Computed values

W3MoSi8 (tungsten molybdenum silicide) [C2/m, no. 12], external pressure of 2.5 GPa by PBEsol -> volume 13 Å³ per atom
Cu6SeS5 [Cm, no. 8], under biaxial strain of -0.8% in the (010) plane by PET-OMat-S (machine-learned potential) -> volume 17 Å³ per atom
ZrFe6Ge6 (zirconium iron germanide) [P6/mmm, no. 191], under biaxial strain of +2.4% in the (11-20) plane by MACE-MPA-0 (machine-learned potential) -> volume 14 Å³ per atom [measured: unstrained ZrFe6Ge6 (P6/mmm): volume = 13.59 Å³/atom (diffraction)]
NiSi (nickel silicide) [Pmmn, no. 59], uniaxial [010] strain of +2.4% by LDA -> volume 11 Å³ per atom [measured: unstrained NiSi (Pnma): volume = 12.09 Å³/atom (diffraction)]
SnGe7Si4 [Cm, no. 8], under biaxial strain of -1.5% in the (010) plane by PBE -> volume 23 Å³ per atom
ScLuAl2O6 (scandium lutetium aluminum oxide) [I-42m, no. 121] by PBEsol -> volume 10 Å³ per atom
Mg3Zn5O8 (magnesium zinc oxide) [Pm, no. 6], uniaxial [001] strain of +1% by r2SCAN -> volume 12 Å³ per atom
HfZrTi2O8 [C222], +2% uniaxial strain along [010] by PBEsol -> volume 13 Å³ per atom
V-Fe-Co compound VFe2Co [P4/mmm, no. 123] by PBEsol (remark: doubtful) -> volume 11 Å³ per atom
Ca3SiSe [Imma] by r2SCAN -> volume 31 Å³ per atom
Sc3In2N5 (scandium indium nitride) [I4/mmm, no. 139], under biaxial strain of -3% in the (001) plane by revTPSS -> volume 12 Å³ per atom
Ag-Cu-Pd-Sn compound Ag2Cu3PdSn2 [Pm, no. 6] by MACE-MPA-0 (machine-learned potential) -> volume 16 Å³ per atom
CsCl-type CuZr, under biaxial strain of -1% in the (111) plane by PBEsol -> volume 17 Å³ per atom
Mn2Te3 [R-3c], -1.6% biaxial strain in the (0001) plane by MACE-MPA-0 (machine-learned potential) -> volume 25 Å³ per atom
monoclinic AlNbO4, uniaxial [100] strain of -2.4% by MACE-MPA-0 (machine-learned potential) -> volume 12 Å³ per atom
Mo2S3Te [P3m1, no. 156], uniaxial [0001] strain of +1.5% by PBE+D3(BJ) -> volume 19 Å³ per atom
InGa2AlP4 [P-4m2], +4.5% uniaxial strain along [001] by PBEsol -> volume 22 Å³ per atom
WSbI [P-6m2, no. 187], external pressure of 1.5 GPa by rev-vdW-DF2 -> volume 24 Å³ per atom
CsPbF3 (cesium lead fluoride) [Amm2, no. 38] by PBE -> volume 23 Å³ per atom [measured: CsPbF3 (Pm-3m): volume = 21.77 Å³/atom (diffraction)]
MgCdHg3Te5 [Imm2] by PET-OMat-S (machine-learned potential) -> volume 36 Å³ per atom
rock-salt CsCl, external pressure of 2 GPa by LAK -> volume 39 Å³ per atom [measured: CsCl (Fm-3m) at ambient pressure: volume = 43.24 Å³/atom (diffraction)]
W2MoReSe8 [Pm] by PBE+D3(BJ) -> volume 20 Å³ per atom
L12 FeNi3 [Pm-3m, no. 221] by PBEsol -> volume 11 Å³ per atom [measured: volume = 11.14 Å³/atom (diffraction)]
AgCuBr2 [P3m1], +0.5% biaxial strain in the (0001) plane by PBE -> volume 27 Å³ per atom
NbMoTiVSi4 [Pmm2, no. 25], under biaxial strain of -1.2% in the (010) plane by LDA -> volume 14 Å³ per atom
TiS2 [P-3m1], +1.2% biaxial strain in the (0001) plane by PBE+D3(BJ) -> volume 18 Å³ per atom [measured: unstrained TiS2 (P-3m1): volume = 18.96 Å³/atom (diffraction)]
MgCd2ZnO4 (magnesium cadmium zinc oxide) [Amm2, no. 38], under biaxial strain of -3.6% in the (001) plane by MACE-MPA-0 (machine-learned potential) -> volume 14 Å³ per atom
La2Au2GeIn [P3m1] by PET-OMat-S (machine-learned potential) -> volume 25 Å³ per atom
Li-Ir-Ga compound LiIrGa2 [Fm-3m, no. 225], under biaxial strain of +1.5% in the (001) plane by PBEsol -> volume 14 Å³ per atom [measured: unstrained LiIrGa2 (Fm-3m): volume = 13.53 Å³/atom (diffraction)]
K2CdSe2O6 [R-3m, no. 166], under biaxial strain of +0.5% in the (0001) plane by PBEsol -> volume 16 Å³ per atom [measured: unstrained K2CdSe2O6 (R-3m): volume = 16.14 Å³/atom (298 K, diffraction)]
Ta3Ti2WN6 (tantalum titanium tungsten nitride) [P3, no. 143], under biaxial strain of -1.2% in the (0001) plane by CHGNet 0.3.0 (machine-learned potential) -> volume 11 Å³ per atom
Fe-Pt-Ni compound FePtNi [P3m1, no. 156] by EAM (force field) -> volume 12 Å³ per atom